In6SbAs4P (Cm) by SevenNet-0 (machine-learned potential) -> volume per atom 30.1 A^3/atom
CuAgCd (#63) by PBE+D4 -> volume per atom 16.9 A^3/atom
In2Al2PAs3 (#25) by PBEsol -> volume per atom 24.7 A^3/atom
diopside (calcium magnesium disilicate) by LDA -> volume per atom 10.6 A^3/atom [lab value: volume = 10.96 Å³/atom (297 K, diffraction)]
Ni4AgCuSn2 (P4/mmm) by LDA -> volume per atom 13.2 A^3/atom
SnSiO4 (#4) by PBEsol -> volume per atom 14.7 A^3/atom
Si5GeSn4 (P1) by r²SCAN+SOC -> volume per atom 25.7 A^3/atom
cubic SrSnO3 (Pm-3m) by rigid-ion Morse (force field) -> volume per atom 13.5 A^3/atom [lab value: SrSnO3 (Pnma): volume = 13.13 Å³/atom (diffraction)]
NaInSeTe (#12) by PBEsol -> volume per atom 27.6 A^3/atom
niobium(IV) selenide (#194) by PBE+D3(BJ) -> volume per atom 20.5 A^3/atom [lab value: volume = 21.44 Å³/atom (diffraction)]
Sc2TiSiO7 (#8) by LDA -> volume per atom 11.8 A^3/atom
NbSiAs (#129) by PBEsol -> volume per atom 15.9 A^3/atom [lab value: volume = 16.04 Å³/atom (diffraction)]
HfZrSi2Se2 (Imma) by PBEsol -> volume per atom 17.8 A^3/atom
Au5Sb (#155) by PBEsol -> volume per atom 18.1 A^3/atom
InGaSb2 (Cm) by PBEsol -> volume per atom 24.8 A^3/atom
AlInGa2O6 (#146) by PBEsol -> volume per atom 10.1 A^3/atom
TaFe (#221) by PBEsol -> volume per atom 14.0 A^3/atom
cubic perovskite caesium cadmium bromide by PET-OMat-S (machine-learned potential) -> volume per atom 35.5 A^3/atom [lab value: volume = 30.28 Å³/atom (diffraction)]
titanium (#229) by EAM (force field) -> volume per atom 17.8 A^3/atom [lab value: volume = 17.68 Å³/atom (298 K, diffraction)]
CoCu (#10) by PET-OMat-S (machine-learned potential) -> volume per atom 11.3 A^3/atom
Hf2ZrGeSi2N8 (#5) by PBE -> volume per atom 12.2 A^3/atom
ZrTa2C3 (Immm) by PBE -> volume per atom 11.7 A^3/atom
VMnSi4 (#12) by MACE-MPA-0 (machine-learned potential) -> volume per atom 12.0 A^3/atom
EuCd2As2 (#164) by PBEsol -> volume per atom 23.9 A^3/atom